Compound, Symmetry, Case, Method, Remark, Result, measured
2H-indium(III) arsenide, -, "+1% (11-20) biaxial strain, out-of-plane dimension fixed", PET-OMat-S (machine-learned potential), -, energy relative to the unstrained structure 2.131 meV per atom; mean in-plane stress σ∥ (positive = tensile) 1.108 GPa, -
YScInN3, "Cm, monoclinic", +4.5% [001]/[010] shear strain, DFT-r2SCAN, -, calculated smallest valence-to-conduction band gap at the same k-point 1.646 eV, -
Cs2SnGeBr6, P4/m, +0.8% biaxial strain in the (100) plane, DFT (LDA), doubtful: the gap is so narrow that the bands may be inverted, electron effective mass m* 0.08 mₑ, -
MgCdZn2S4, P3m1, +1.5% biaxial strain in the (0001) plane, AM05, -, calculated VBM–CBM gap 1.67 eV, -
CaCN2, R-3m, "+1% biaxial strain in the (0001) plane, other dimensions held", DFT-PBEsol, -, direction-averaged hole mass mh (harmonic mean) 0.837 mₑ; energy relative to the unstrained structure 1.151 meV per atom; mean in-plane stress σ∥ (positive = tensile) 1.370 GPa, -
demicheleite-(Br) (bismuth sulfide bromide), "Pnma, orthorhombic", uniaxial [010] strain of +1.5%, PBE+D3(BJ), -, a-axis lattice constant 8.141 Å; length of lattice vector b 4.115 Å; unit-cell edge length c 9.634 Å; ρ 6.606 g/cm^3; average nearest-neighbor distance ⟨dNN⟩ 2.766 Å; shortest Bi–neighbor distance in the first coordination shell 2.626 Å, "BiSBr (Pnma): a = 8.02, b = 4.01, c = 9.7 Å (diffraction, on the paper's own axes); unstrained BiSBr (Pnma): density = 6.83 g/cm³ (298 K, X-ray)"
AgGaSSe, -, "nanosheet, fixed InGaSSe cell", BLYP, doubtful, work function Φ 5.18 eV, -
LiCaInF6, "P-31c, trigonal", fixed LiCaGaF6 cell, DFT-PBE, -, εs 7.4, -
Sc2GaN3, P-3m1, -0.75% biaxial strain in the (0001) plane, DFT-PBEsol, -, calculated VBM–CBM gap 0.76 eV, -
Rb, Im-3m, -, revPBE, -, electronic DOS in a window of about ±0.2 eV centered on the Fermi energy 0.918 states/eV per atom; Fermi-surface average of vF 7.457 10⁵ m/s; G_Hill 0.80 GPa; aggregate Young's modulus Y (VRH) 2.16 GPa; elastic stiffness coefficient c11 2.65 GPa; elastic stiffness coefficient c12 2.23 GPa, "shear modulus = 0.91 GPa (bcc), Young's modulus = 2.35 GPa (bcc, 298 K), C11 = 2.89 GPa (single crystal, 298 K), C12 = 2.44 GPa (bcc)"
ordered CdSe0.75S0.25, "Pm-3m, cubic", (001) in-plane biaxial strain of -1%, DFT-PBEsol, doubtful, electronic DOS in a window of about ±0.2 eV centered on the Fermi energy 0.155 states/eV per atom, -
LaHf2TaO8, I-4, -, DFT-r2SCAN, -, V/N 12.3 A^3/atom, -
CuInSnO4, "Pmc2_1, orthorhombic", -, DFT-r2SCAN, -, electronic DOS in a window of about ±0.4 eV centered on the Fermi energy 0.180 states/eV per atom, -
InBP2, "R3m, rhombohedral", -, PBE+D3, -, V/N 18.3 A^3/atom, -
anatase TiO2, I41/amd, -, vdW-DF-cx, -, V/N 11.4 A^3/atom, volume = 11.17 Å³/atom (diffraction)
ordered InP0.5As0.5, "Cm, monoclinic", -, CHGNet 0.3.0 (machine-learned potential), -, V/N 28.0 A^3/atom, -
ordered Zr0.5Ti0.5O2, "P2_1, monoclinic", uniaxial [010] strain of -1.5%, DFT (LDA), doubtful, direction-averaged hole mass mh (harmonic mean) 1.593 mₑ, -
HgGa2S4 (mercury thiogallate), "Aem2, orthorhombic", -, SevenNet-l3i5 (machine-learned potential), -, formation energy per atom -0.52 eV/atom, -
SnSi2Ge3, Imm2, -, DFT-PBEsol, -, a-axis lattice constant 4.042 Å; length of lattice vector b 12.12 Å; unit-cell edge length c 5.724 Å; ρ 4.653 g/cm^3; average nearest-neighbor distance ⟨dNN⟩ 2.429 Å; shortest Sn–neighbor distance in the first coordination shell 2.594 Å, -
TlGaSe2 (thallium gallium diselenide), -, nanosheet, DFT-PBEsol, -, average nearest-neighbor distance ⟨dNN⟩ 2.575 Å; thickness d from the bottommost to the topmost atom 5.148 Å; a-axis lattice constant 3.901 Å; mean distance between the thallium site and the 4 closest atoms 2.650 Å, -
ZrSe2, -, "sheet, +3% uniaxial strain in its plane, at right angles to a shortest lattice vector", DFT-PBEsol, without LO-TO splitting, highest phonon wavenumber at q = 0 (without LO–TO splitting) 250 1/cm, -
Li2CuTeS3I, Cm, +1% biaxial strain in the (010) plane, PBE+D3, -, calculated VBM–CBM gap 1.07 eV, -
In3P2As, "P3m1, trigonal", (0001) in-plane biaxial strain of -2%, GFN1-xTB (tight binding), -, V/N 26.4 A^3/atom, -
zinc-blende AlP, F-43m, on the lattice of GaP, r2SCAN+D4, -, incompressibility 99 GPa, unstrained AlP (F-43m): bulk modulus = 95 GPa
Zr2TiN3, P21/m, -, r2SCAN+rVV10, -, electronic DOS in a window of about ±0.4 eV centered on the Fermi energy 0.352 states/eV per atom, -
Y2GeSiO7, "Pm, monoclinic", (001) in-plane biaxial strain of -1%, DFT-PBE, -, calculated VBM–CBM gap 4.23 eV, -
Ta2O5 (tantala), "Pbam, orthorhombic", -, DFT-r2SCAN, doubtful: it includes the strain energy of another functional's geometry, energy difference ΔE with respect to the I4/mmm phase -60.32 meV per atom, -
LaMnAu2, P4/mmm, "+2% biaxial strain in the (001) plane, other dimensions held", PET-OMat-S (machine-learned potential), -, energy relative to the unstrained structure 7.465 meV per atom; mean in-plane stress σ∥ (positive = tensile) 2.668 GPa, -
Zr2TiSiO8, Cmmm, -, DFT-PBE, -, a-axis lattice constant 6.557 Å; length of lattice vector b 6.649 Å; unit-cell edge length c 6.142 Å; ρ 4.792 g/cm^3; average nearest-neighbor distance ⟨dNN⟩ 1.903 Å, -
As (arsenic), "Pm-3m, cubic", -, AM05, -, V/N 19.4 A^3/atom, As (R-3m): volume = 21.53 Å³/atom (diffraction)
SnPt2S3Se3, "P3m1, trigonal", uniaxial [11-20] strain of +0.75%, r2SCAN+D3(BJ), -, "energy relative to the unstrained structure 0.528 meV per atom; σ (uniaxial, tension positive) 1.065 GPa", -
VCuI2F, "C2/m, monoclinic", at 1.5 gigapascals, WC, -, net magnetic moment μ 0.00 μB/atom, -